First-principles data

The neutral Os vacancy in B20 osmium monosilicide (32-atom cell, Si-rich growth conditions) was studied in PBE (remark: doubtful: it includes the strain energy of another functional's geometry), where its ΔEf equals -0.3 eV.
Within PBEsol, CoCu3Sn4(10-10) (P-3m1, No. 164) (3.5 Å thick film) is found to have an avg. NN distance rNN of 2.511 Å, an extent of the slab's atomic coordinates along the surface normal of 2.359 Å and a shortest nearest-neighbor distance of 2.477 Å.
Within PBE, thallium pyrovanadate(10-10) (P-3m1, No. 164) (15.8 Å thick film) is found to have an avg. NN distance rNN of 1.998 Å, an extent of the slab's atomic coordinates along the surface normal of 13.84 Å and a shortest nearest-neighbor distance of 1.640 Å.
A sheet of SnPtS4 (P2/m, No. 10) (2-layer) was studied in rev-vdW-DF2, where its energy of cleavage equals 0.4 J/m².
BaSrSi2N4 (Cmc21, No. 36) was studied in PET-MAD-S 1.6 (machine-learned potential), where its VRH shear modulus G equals 31.55 GPa, its modulus of elasticity (Hill average) equals 85.93 GPa, its maximum phonon frequency at Γ (simulation cell) equals 1078 cm⁻¹, its BaSiN2–SrSiN2 mixing energy (Cmce endmembers as reference) equals 12.99 meV per atom, its ν_VRH equals 0.362 and its longitudinal sound velocity vl (polycrystalline) equals 5.500 km s⁻¹.
Within r2SCAN, the neutral C vacancy in Zr3CN (R3c, No. 161) (periodic cell with 30 atoms) is found to have an average nearest-neighbor outward relaxation at the defect site of 0.054 Å and a maximum change in position of a host atom of 0.092 Å.
Within PBEsol+D3, Bi4O4TeSe (Cmmm, No. 65) (remark: doubtful: the gap is so narrow that the bands may be crossed or inverted) is found to have a calculated E_gap of 0.0 eV.
Within rev-vdW-DF2, a Br-on-Te substitution (next to 3 W) in WTiTe4 (P-6m2, No. 187) (substituted fraction x = 1/16) is found to have a density of states within about 0.4 eV of the Fermi energy of 0.448 states/eV per atom.
Within PBE, tetragonal CuMnAs (P4/nmm, No. 129) is found to have a cell parameter a of 3.682 Å and a c lattice constant of 6.420 Å. Experimentally, CuMnAs (P4/nmm) has a = 3.82, c = 6.318 Å (film, X-ray diffraction).
The (11-20) surface of Tl3Cl2I (P-6m2) (6.9 Å film) was studied in LDA (remark: doubtful: it includes the strain energy of another functional's geometry), where its surface energy γ equals 0.2 J/m².
Within PBEsol, AlBN2(11-20) (P3m1, No. 156) (8.6 Å thick film) is found to have an ionisation energy of 5.2 eV.
Within PBE, a S-on-N substitution (next to 3 Si) in Zr3Si3N8 (R3, No. 146) (substituted fraction x = 1/16) (remark: doubtful: it includes the strain energy of another functional's geometry) is found to have a substitutional energy of 1.3 eV.
The neutral Nb vacancy (site 1 of 2) in TiNb2TaC4 (P2/m, No. 10) (periodic cell with 32 atoms) was studied in PBEsol, where its density of states within about 0.4 eV of the Fermi energy equals 0.280 states/eV per atom.
Sn2AsPCl2 (Pm, No. 6) was studied in HSE06+D3(BJ)-ATM, where its calculated direct band gap equals 2.277 eV.
Within PBE+D3(BJ), indium monosulfide (R3m, No. 160) is found to have a cell parameter a of 3.879 Å and a c lattice constant of 24.09 Å.
Within PBE, AlIn5WO12 (P1, No. 1) is found to have a calculated E_gap of 2.1 eV.